Simulation summary

Crystal; Space group; System; Theory; Calculated smallest direct gap [eV]; measured
GeO4Sn; Cmmm, no. 65; +2.4% axial strain in the [010] direction; HSE06@PBE; 2.683; -
K2Li3GaO4; P21/c; -1.6% biaxial strain in the (001) plane; HSE06@PBE; 5.222; -
MgSnPbBr6; P312; at 2 GPa; HSE06@PBE; 2.614; -
O2Sn; P6222, no. 180; -; DFT-HSE06; 3.794; O2Sn (rutile, P42/mnm): band gap 3.6 eV (direct, low temperature)
K3NaO6Te2; P-3, no. 147; (0001) biaxial strain, ε = -2.4%; optB86b-vdW; 3.822; -
MgO; Fm-3m, no. 225; +0.75% axial strain in the [110] direction; PW91; 4.458; unstrained MgO (cubic, Fm-3m): band gap 7.5 eV
MgHg4S5; I-4; +3% uniaxial strain along [110], other dimensions held; DFT-HSE06; 1.055; -
LuYAl2O6; P4/mmm; -; HSE06@PBE; 4.995; -
LuO4Ta; P-4m2, no. 115; -; HSE06@PBE; 5.204; -
GeO8Si3; C2/m, no. 12; -; GW (G0W0@PBE); 6.407; -
tetragonal perovskite KNbO3; -; (001) biaxial strain, ε = +2.25%; HSE06@PBE; 4.043; -
S5Se3Sn4; Cm, no. 8; -; PBE0@PBE; 1.888; SnS1.25Se0.75 (alloy, P-3m1): optical gap 1.71 eV (300 K, piezoreflectance)